MgO in Fm-3m, -2.4% biaxial strain in the (111) plane
functional: GGA-PBE
static dielectric constant: 9.5
expt.: unstrained MgO (periclase, Fm-3m): static permittivity = 9.7 (at 1 MHz)

CaZrO3 in P3m1, +2% biaxial strain in the (0001) plane, other dimensions held
functional: DFT-LDA
static dielectric constant: 21.3
expt.: unstrained CaZrO3 (perovskite, Pnma): static permittivity = 28 (ceramic, approximate)

h-ScN in P63/mmc
functional: GGA-PBEsol
remark: doubtful
static dielectric constant: 32.8
expt.: ScN (Fm-3m): static permittivity = 29.5 (film, spectroscopic ellipsometry)

chalcopyrite MgSiN2 in I-42d
functional: GGA-PBEsol
static dielectric constant: 9.0
expt.: MgSiN2 (Pna21): static permittivity = 9.5 (powder)